Computed values

Q: What does DFT-r2SCAN give for AuTh2 [I4/mcm, No. 140]?
A: The atomic volume is 28.0 Å³ per atom.
In the lab, it shows a volume of 27.79 Å³/atom (diffraction).